| crystal | symmetry | system | theory | remark | result | measured |
|---|---|---|---|---|---|---|
| Cr₂Se₃ (dichromium triselenide) | R-3 | on the lattice of Cr2S3 | DFT (r2SCAN) | - | average DOS within approximately ±0.2 eV of the Fermi level 0.041 states/eV per atom; maximum spin magnetic moment on a single atom 2.394 μB | - |
| TiCrNb₂N₄ | P3m1 | at 2.5 GPa | LAK | - | average DOS within approximately ±0.2 eV of the Fermi level 0.295 states/eV per atom; spin polarization near the Fermi level 13.54 %; maximum spin magnetic moment on a single atom 2.520 μB | - |
| FeSe (ferrous selenide) | P4/nmm | - | rev-vdW-DF2 | doubtful | average DOS within approximately ±0.2 eV of the Fermi level 0.754 states/eV per atom; ⟨vF⟩ 2.443 10⁵ m/s; direction-averaged ωp 2.813 eV; intraband plasma frequency ωp (E ∥ ab) 3.402 eV; ħω_p,c 0.772 eV; direction-averaged ρλ 17.53 10⁻¹⁶ Ω m² | FeSe (P4/nmm): plasma energy 1.36 eV (film, in the basal plane, 300 K, infrared conductivity), plasma energy 1.36 eV (roughly, in the basal plane, from two Drude terms together, at 8 and 300 K, by infrared and optical reflectance, on a film) |
| hcp cobalt | - | - | DFT-PBE | - | average DOS within approximately ±0.2 eV of the Fermi level 0.844 states/eV per atom; spin polarization near the Fermi level -62.44 %; maximum spin magnetic moment on a single atom 1.656 μB | ordered moment 1.71 μB (powder, for Co) |